Computed values

| Formula | Space group | System | Method | Result | experiment |
|---|---|---|---|---|---|
| InAsF<sub>6</sub> | R-3 | - | DFT-r2SCAN | a 7.448 angstrom; c-axis lattice parameter 7.564 angstrom; ρ<sub>calc</sub> 4.164 g/cm^3; average nearest-neighbor distance ⟨d<sub>NN</sub>⟩ 1.895 angstrom; minimum distance between any two atoms 1.743 angstrom | a = 7.58, c = 7.9 Å (powder X-ray diffraction) |
| NbMo4 | Fmmm | (010) surface, 6.7 Å film | N12 | calculated bandgap 0.00 eV | - |
| ordered NbW<sub>0.25</sub>Mo<sub>0.75</sub> | P4/mmm | chromium at the molybdenum position (site 1 of 2), site fraction 1/12 | r2SCAN+rVV10 | electronic density of states near the Fermi level (within about 0.4 eV) 0.701 states/eV per atom | - |
| Ge6S3SeTe2 | P1 | neutral S vacancy (5-fold site), 24-atom cell | DFT-PBEsol | calculated maximum bandgap in the neighbourhood of the Fermi energy 0.212 eV; calculated energy gap between occupied and unoccupied states 0.212 eV | - |